Crystal & Space group & System & Functional & Formation energy per atom [eV per atom] & lab value \\
\hline
Zn$_4$P$_6$ON$_{12}$ & I$\bar{4}$3m & - & r2SCAN & -0.69 & - \\
Bi1.917Cr0.083Te3 & R-3m & random alloy & r2SCAN+rVV10 & -0.27 & - \\
Gd$_7$O$_{12}$ (gadolinium oxide) & R$\bar{3}$ & - & r2SCAN & -3.34 & - \\
Zr$_8$N$_5$ (zirconium nitride) & P$\bar{4}$m2 & - & r2SCAN & -1.52 & - \\
BiZr$_2$O$_2$ (bismuth zirconium oxide) & I4/mmm & - & r2SCAN & -2.37 & - \\
Cu$_2$Hg$_{0.5}$Mn$_{0.5}$SnS$_4$ & I$\bar{4}$2m & chemically disordered alloy & r2SCAN & -0.49 & - \\
copper antimony diselenide (CuSbSe$_2$) & R3m & - & r2SCAN+rVV10 & -0.12 & CuSbSe2 (Pnma): formation enthalpy = -98.4 kJ/mol, or -0.255 eV per atom (at 298 K, by electromotive force measurements) \\
SrEr2S4 & Pnma & - & r2SCAN & -2.47 & - \\